HSEsol predicts that HfCs₂Cl₆ in Fm3̄m has a formation energy per atom of -2.21 eV/atom.
HSE06 gives AlMgLiF₆ in P312 a calculated band gap E_g of 10.30 eV.
r2SCAN predicts that ZnCu₂SrO₄ in P4/mmm has a formation energy per atom of -1.46 eV/atom.
PBE predicts that Ba2TiO4 in C2/m has a crystallographic density D_x of 5.08 g/cm³, a ΔE vs. competing phases of 12 meV atom⁻¹ and an E_coh of 6.10 eV/atom. Measurements on Ba2TiO4 (P21/c) find a density of 5.3 g/cm³ (pycnometric).
r2SCAN gives V₂MnO₅ in Cmcm a site magnetic moment (max.) of 3.98 μ_B, a spontaneous magnetization of 0.00 T and an energy gain of the FM state over the most stable alternative spin configuration of -15 meV per magnetic atom.
r2SCAN gives In₄K in I4/mmm a crystallographic density D_x of 5.53 g/cm³, an E_coh of 2.34 eV/atom and a N(E_F) of 0.25 per eV per atom.
HSE06 predicts that Hf₂YbBaO₆ in Pmc2₁ has a calculated band gap E_g of 2.38 eV.
a test of r2SCAN's magnetic order (no splitting calculated) predicts that MgCu₂O₃ in Pmmn has an average altermagnetic spin splitting (HSE06) of 0.000 eV.
r2SCAN gives NiAgO₂ in C2/m a site magnetic moment (max.) of 1.43 μ_B, a spontaneous magnetization of 0.26 T, an absolute DOS spin polarization at E_F of 100 % and an energy gain of the FM state over the most stable alternative spin configuration of 5 meV per magnetic atom. In experiments on NiAgO2 (2H hexagonal, charge-ordered sqrt3 x sqrt3 cell, P6322), the ordered moment is 1.522 μB (for Ni, 4 K, neutron powder diffraction).
r2SCAN gives Ag3CuF6 in I4/m an atomic volume of 13.4 Å³/atom.
r2SCAN gives Cr₇B₁₀ in Cmmm a calculated band gap E_g of 0.00 eV.
r2SCAN+rVV10 predicts that Bi₃In₂K₃ in Cmcm has a magnetic moment of 0.00 μB per atom.
r2SCAN predicts that ZnMnGe₂As₄ in Pmc2₁ has a formation energy per atom of -0.19 eV/atom.
r2SCAN predicts that GaZnCsS₃ in C222₁ has a formation energy per atom of -1.06 eV/atom.
r2SCAN predicts that As in P2/m has a crystallographic density D_x of 4.82 g/cm³, an E_coh of 2.85 eV/atom and a N(E_F) of 0.064 per eV per atom. Experimentally, As (R-3m) has a cohesive energy of 3.01 eV per atom (standard atomisation enthalpy). Experimentally, As (grey, R-3m) has a density of 5.73 g/cm³ (293 K).
HSE06 predicts that corundum-type Ti2O3 in R-3c has an atomic volume of 10.3 Å³/atom. In experiments on Ti2O3 (R-3c), the volume is 10.53 Å³/atom (diffraction).